Computed values

Calculations on TaMo2Ga (space group P4/mmm) with DFT-r2SCAN yield a basal-plane resistivity scaling figure of merit (ρ0λ) of 18.27 10⁻¹⁶ Ω m² and an out-of-plane (c-axis) ρλ product of 7.003 10⁻¹⁶ Ω m². With BLYP, we obtain for hexagonal KBrF₂ (space group P6₃/mmc) a direction-averaged hole mass mh (harmonic mean) of 2.610 m0, a shear modulus (VRH average) of 3.46 GPa, a Hill-averaged Young's modulus of 9.75 GPa, an elastic modulus C11 of 23.18 GPa and an elastic modulus C12 of 11.20 GPa. Calculations on orthorhombic MnAu₂ (space group Immm) with DFT-r2SCAN yield a magnetization M of 1.40 μB/atom. In the lab, MnAu2 (tetragonal, I4/mmm) shows a saturation moment per atom of 1.16 μB (in a saturating field, field-induced ferromagnetic state, extrapolated to infinite field and 0 K, magnetization). With rev-vdW-DF2, we obtain for O (space group C2/m) a theoretical minimum vertical band gap of 1.184 eV. With DFT-r2SCAN, we obtain for tetragonal Cs₃Ag₂Cl₂Br₃ (space group I4/mmm) (ε_[110] = -1%, uniaxial) a lowest zone-centre optic mode frequency (negative when imaginary) of 15.52 cm^-1, a mean high-frequency relative permittivity of 2.892 and a directionally averaged long-wavelength refractive index of 1.701. Calculations on monoclinic ordered TaGe₀.₇₅Sn₀.₂₅ (space group Pm) with DFT-PBEsol yield a mean atomic volume of 18.7 Å^3/atom. With r2SCAN+D4, we obtain for 3R β-CuCNS (space group R3m) (+2% uniaxial strain along [11-20]) (remark: without LO-TO splitting) a highest Γ-point phonon frequency of 2205 cm^-1. Experiment gives unstrained CuCNS (3-layer polytype, R3m) a highest zone-centre phonon of 2173 cm⁻¹ (powder, Raman). With DFT-PBEsol, we obtain for tetragonal Cd₄SnSe₅ (space group I4/mmm) (uniaxially strained by +2% along [110], zero transverse strain) (remark: without LO-TO splitting) a highest Γ-point phonon frequency of 162 cm^-1. With PET-MAD-S 1.6 (machine-learned potential), we obtain for orthorhombic PtPd₂Al (space group Fmmm) a shear modulus (VRH average) of 50.91 GPa, a Hill-averaged Young's modulus of 139.1 GPa, a polycrystalline Poisson's ratio ν (Hill average) of 0.366, a polycrystalline longitudinal sound velocity of 4.424 km s⁻¹, a transverse elastic wave velocity in the polycrystal of 2.035 km s⁻¹ and an elastic Debye temperature θD of 278.7 K. With DFT (LDA), we obtain for tetragonal Rb₂HgSnTe₄ (space group I4̄2m) a mean atomic volume of 33.1 Å^3/atom. Experimentally, Rb2HgSnTe4 (I-42m) has a volume of 35.31 Å³/atom (100 K, diffraction). With PET-OMat-S (machine-learned potential), we obtain for tetragonal Sc₃NiZn₂ (space group P4/mmm) a shear modulus (VRH average) of 38.93 GPa, a Hill-averaged Young's modulus of 100.5 GPa, an elastic modulus C11 of 122.3 GPa, an elastic modulus C12 of 57.45 GPa, an elastic modulus C13 of 65.19 GPa and an elastic modulus C33 of 103.3 GPa. With PET-MAD-S 1.6 (machine-learned potential), we obtain for triclinic SrHfSe₃ (space group P1̄) an enthalpy of formation of -1.80 eV atom⁻¹. With DFT-HSE06, we obtain for zinc-blende SiGe (space group F-43m) (+2.25% uniaxial strain along [110], other dimensions held) a theoretical minimum vertical band gap of 2.236 eV. With DFT-r2SCAN, we obtain for rhombohedral SrHfO₃ (space group R3̄) (+1% isotropic strain within the (0001) plane) a relative change in the (0001) interplanar spacing of -0.867 %. Calculations on rhombohedral LaTaAs₂ (space group R3̄m) (using the LaHfAs₂ cell parameters) with DFT-HSE06 yield a theoretical band gap Eg of 0.00 eV. Calculations on cubic Sc₂IrCu (space group Fm3̄m) (+2.4% isotropic strain within the (110) plane) with MACE-MPA-0 (machine-learned potential) yield an elastic strain energy of 10.53 meV atom⁻¹ and an average of the two in-plane principal stresses (tension taken as positive) of 3.959 GPa.